Calculated properties

With PBE0, we obtain for the barium telluride BaTe in No. 225 (lattice parameters set to PbTe values) a calculated energy band gap of 1.79 eV.

Calculations on gray tin (Sn) ((001) in-plane biaxial strain of -1.5%) with DFT-PBE yield a calculated energy band gap of 0.00 eV. In the lab, unstrained Sn (Fd-3m) shows a band gap of 0 eV (at an unstated temperature).

With HSE06@PBE, we obtain for MgBeSe2 in P3m1 a calculated energy band gap of 3.62 eV.

With r²SCAN+SOC, we obtain for intermetallic WRu2In in No. 225 a calculated energy band gap of 0.00 eV.